[PBE0] Y5Si3 (space group P63/mcm): lattice constant a = 8.436 angstrom, c-axis length = 6.374 angstrom; vs observed: a = 8.403, c = 6.303 Å
[r²SCAN0] spinel S4Sc2Zn: lattice constant a = 10.487 angstrom; vs observed: a = 10.483 Å (spinel)
[HSEsol] α-potassium bifluoride (space group I4/mcm, tetragonal): lattice constant a = 5.595 angstrom, c-axis length = 6.719 angstrom; vs observed: a = 5.68, c = 6.82 Å (F5_2 type)
[B3LYP] corundum (alumina): lattice constant a = 4.779 angstrom, c-axis length = 13.061 angstrom; vs observed: a = 4.758 Å (sapphire)
[HSEsol] α-gallium fluoride: lattice constant a = 4.991 angstrom, c-axis length = 12.984 angstrom; vs observed: a = 5, c = 12.97 Å (VF3 type)
[r²SCAN+D4] Heusler MnNi2Sn: lattice constant a = 6.002 angstrom; vs observed: a = 6.053 Å (X-ray diffraction)
[rVV10] hexagonal Laves phase zirconium dialuminide: lattice constant a = 5.296 angstrom, c-axis length = 8.773 angstrom; vs observed: a = 5.282, c = 8.748 Å (Zn2Mg type)
[r2SCAN] B2 HfRh: lattice constant a = 3.249 angstrom; vs observed: a = 3.227 Å (experimental value quoted from Pearson's Handbook)
[SCAN] cerium monosilicide (CeSi) (space group Pnma, orthorhombic): lattice constant a = 8.205 angstrom, lattice parameter b = 3.902 angstrom, c-axis length = 5.919 angstrom; vs observed: a = 8.3, b = 3.955, c = 5.952 Å (diffraction, on the paper's own axes)
[RPBE] calcite-type magnesium carbonate: lattice constant a = 4.735 angstrom, c-axis length = 15.573 angstrom; vs observed: a = 4.635, c = 15.034 Å (calcite type, 300 K, hexagonal setting, energy-dispersive powder XRD)
[revPBE] Th3P4-type La3Se4: lattice constant a = 9.165 angstrom; vs observed: a = 9.048 Å (Th3P4 type)
[HSE06+D3] ordered Mg0.75Cd0.25 (space group P6_3/mmc, hexagonal): lattice constant a = 6.136 angstrom, c-axis length = 4.979 angstrom; vs observed: a = 6.31 Å (hP8)
[PBEsol] K2S5Sn2 (space group C2/c, monoclinic): lattice constant a = 11.041 angstrom, lattice parameter b = 7.800 angstrom, c-axis length = 11.514 angstrom, crystallographic angle β = 107.89 deg
[OFR2] Hf2Au (space group I4/mmm): lattice constant a = 3.210 angstrom, c-axis length = 11.581 angstrom; vs observed: a = 3.231, c = 11.606 Å (X-ray powder diffraction)
[PBE] Ba3Gd2P4S16 (space group Pbcn, orthorhombic): lattice constant a = 19.433 angstrom, c-axis length = 12.848 angstrom; vs observed: a = 19.127, b = 10.28, c = 12.648 Å (293 K, diffraction, on the paper's own axes)
[r2SCAN] zinc blende aluminum arsenide: lattice constant a = 5.676 angstrom; vs observed: a = 5.63 Å (cubic)
[B3LYP] Aurivillius-phase strontium bismuth niobate (space group Cmc2_1, orthorhombic): lattice constant a = 25.487 angstrom, lattice parameter b = 5.632 angstrom, c-axis length = 5.702 angstrom; vs observed: a = 25, b = 5.506, c = 5.506 Å (diffraction, on the paper's own axes)
[PBE] Magnéli phase O29W10: lattice constant a = 12.172 angstrom, lattice parameter b = 3.807 angstrom, c-axis length = 23.892 angstrom, crystallographic angle β = 94.35 deg; vs observed: a = 12.08, b = 3.782, c = 23.62 Å (polycrystal, powder X-ray diffraction, on the paper's own axes)
[PBEsol] ErPt3 (space group Pm-3m): lattice constant a = 4.038 angstrom; vs observed: a = 4.052 Å (diffraction)
[PBE+D3] β-silicon carbide: lattice constant a = 4.349 angstrom; vs observed: a = 4.35 Å (fcc)
[revTPSS] hexagonal perovskite Ba5O15Ta4: lattice constant a = 5.797 angstrom, c-axis length = 11.828 angstrom; vs observed: a = 5.776, c = 11.82 Å (5H)
[RPBE] spinel CdCr2O4 (space group Fd-3m): lattice constant a = 8.761 angstrom; vs observed: a = 8.6 Å (H1_1 (spinel type), diffraction)
[PBE0] L12 ScPt3 (space group Pm-3m): lattice constant a = 3.971 angstrom; vs observed: a = 3.958 Å (diffraction)
[RPBE] alpha-Ta2C (space group P-3m1): lattice constant a = 3.136 angstrom, c-axis length = 4.984 angstrom; vs observed: a = 3.097, c = 4.94 Å